First-principles data

TiNbWAl [P4mm], at 2.5 GPa by vdW-DF3-opt2 -> volume 16.1 Å³/atom
MoMgN2 [P6_3/mmc], biaxially strained by -4.5% in the (10-10) plane by rSCAN -> volume 9.0 Å³/atom [observed: unstrained MoMgN2 (P63/mmc): volume 9.68 Å³/atom (298 K, diffraction)]
TiSrSi2O7 [Cmcm], ε_[001] = +0.75%, uniaxial by hybrid DFT (HSE06) -> volume 12.6 Å³/atom
Zn3Hg2STe4 [R3m] by PET-MAD-S 1.6 (machine-learned potential) -> volume 29.3 Å³/atom
VMgAsO2F8 [Cm] by rVV10 -> volume 14.3 Å³/atom
Ge-III by LAK -> volume 22.6 Å³/atom [observed: volume 20.45 Å³/atom (diffraction)]
EuIr3B2 [P6/mmm] by hybrid DFT (HSE06) -> volume 13.5 Å³/atom
Mo6IrPt [Pm-3] by r2SCAN-L -> volume 15.6 Å³/atom
Zn2SnGeBi4 [I-4] by SevenNet-l3i5 (machine-learned potential) -> volume 34.6 Å³/atom
FeInF6 [P-1], ε_[11-20] = -1.5%, uniaxial by DFT (PBEsol) -> volume 14.0 Å³/atom
AlNi4Ru2Ge5 [I4/mmm] by PET-OMat-S (machine-learned potential) -> volume 13.1 Å³/atom
BiAg3Te4 [I4/mmm] by PET-OMat-S (machine-learned potential) -> volume 27.7 Å³/atom
AgMgCl3 [R-3] by DFT (PBEsol) -> volume 21.5 Å³/atom
Al6Rh4NbTa [I4/mmm] by r2SCAN+rVV10 -> volume 14.2 Å³/atom
AlNiCo2 [P4/mmm], ε_[110] = -3%, uniaxial by HSE03 -> volume 11.5 Å³/atom
HgCd2S2Se [P1] by DFT (r2SCAN) -> volume 23.6 Å³/atom
Ti6Ga2C [P4/mmm], +1% uniaxial strain along [001] by DFT (r2SCAN) -> volume 15.2 Å³/atom
WAs2 [P-6m2] by DFT (PBEsol) -> volume 18.8 Å³/atom
BeSe [P4_2/mnm] by DFT (PBEsol) -> volume 17.7 Å³/atom
CoIrRuNb [Pmmm], biaxially strained by -0.8% in the (001) plane by r2SCAN+rVV10 -> volume 13.5 Å³/atom
VRh [Pm-3m] by DFT (PBEsol) -> volume 13.6 Å³/atom [observed: VRh (P4/mmm): volume 13.58 Å³/atom (diffraction)]
MgBaCO3F2 [P6_3/m] by r2SCAN+D4 -> volume 12.3 Å³/atom
Cd3ZnSe3Te [Cm], +1.5% uniaxial strain along [100] by hybrid DFT (HSE06) -> volume 29.1 Å³/atom
ThOHBr [R-3m] by DFT-LDA -> volume 17.1 Å³/atom